triclinic Dy6O36Pr17Sb (space group P1), gap: G0W0 by G0W0@r2SCAN (remark: may be a smaller cell's indirect gap; 4f levels left out) => computed minimum direct G0W0 band gap without excitonic effects 5.03 eV
BiSnTe3 (space group P-31m) by the study of doping limits (r2SCAN+rVV10, against HSE06's band edges) => p-type Fermi-level pinning energy above the valence-band maximum -0.33 eV
trigonal B24GeRu15 (space group P3m1) by r2SCAN meta-GGA => net magnetization 0.0 μ_B/atom
orthorhombic NiSiTa (space group Pnma) by r2SCAN meta-GGA => volume 13 Å3/atom
tetragonal AsBaFMn (space group P4/nmm) by r2SCAN+rVV10 => net magnetization 0.0 μ_B/atom
ZnSe (space group Fm-3m) by r2SCAN+rVV10 => ΔEf -0.5 eV/atom; vs expt.: ZnSe (F-43m): formation enthalpy -163 kJ/mol (298 K)
monoclinic HfO4W (space group P2/c) by r2SCAN meta-GGA => mass density 9.93 g/cm3, formation energy with respect to competing phases 208 meV per atom, E_coh 7.04 eV/atom
orthorhombic Ga4La3 (1 1 2) surface (space group Immm) by the study of adsorption in HSE06+D4 (starting from r2SCAN's structures) => E_ads(O) from HSE06+D4 -2.15 eV
beta-V2O5 (space group P21/m) by HSE06 hybrid DFT => computed min. direct gap 3.22 eV; vs expt.: V2O5 (Pmmn): smallest direct gap 2.3 eV (powder, diffuse reflectance)
tetragonal Al5CuW2 (space group P-4m2) by DFT (PBEsol) => weighted surface energy of the Wulff shape 2.15 J m⁻², flatness of the Wulff polyhedron 1.12, degree of elongation of the equilibrium particle shape 1, particle sphericity from the Wulff construction 0.93, E_form (5 nm NP) 0.091 eV/atom
VBO4 (space group I-4) by r2SCAN meta-GGA => K0 20 GPa
rhombohedral BiSb3Te3 (space group R-3m) by r2SCAN+rVV10 => K0 34 GPa
tetragonal Ga9Ru5Sm2 (space group I4/mmm) by r2SCAN meta-GGA (remark: 4f moments left out) => net magnetization 0.0 μ_B/atom
monoclinic Cu2GeHgS3Te (0 0 1) surface (space group Cm) by r2SCAN meta-GGA => surface formation energy 0.3 J m⁻²
VSi23O48 (space group P1) by r2SCAN meta-GGA (remark: the magnetic order is undecided) => net magnetization 0.0 μ_B/atom
triclinic Au4CdPd7 (space group P-1) by r2SCAN meta-GGA => net magnetization 0.0 μ_B/atom
ScCoSn (space group Pnma), (101) surface by RPBE (remark: on (101), N next to Co and Sc, H to Co) => RPBE energy barrier for NH3 dissociation from the molecularly adsorbed state 0.75 eV, RPBE transition-state energy for NH3 dissociation -0.057 eV
wurtzite-stannite Cu2GeHgS4 by r2SCAN+rVV10 => net magnetization 0.0 μ_B/atom
orthorhombic AlTa (1 1 1) surface (space group Cmmm) by r2SCAN meta-GGA => work function 4.7 eV
monoclinic MgS3Zn2 (space group Cc) by r2SCAN+rVV10 => volume 20 Å3/atom
CdI2-type HfTe2 (0001) surface by rev-vdW-DF2 => work function 5.0 eV
triclinic CuLa27Pt17 (0 0 1) surface (space group P1) by r2SCAN meta-GGA => surface formation energy 0.9 J m⁻²
orthorhombic FeN2Zr4 (space group Cmcm) by r2SCAN meta-GGA => maximum local magnetic moment 1.82 μ_B, magnetization 0.00 T, unsigned degree of spin polarisation at EF 0.00 %, energy advantage of parallel spin alignment over the best alternative arrangement -19 meV per magnetic atom
rhombohedral N6Sc8Zr (space group R-3) by r2SCAN+rVV10 => G-modulus 80 GPa, Young's modulus 200 GPa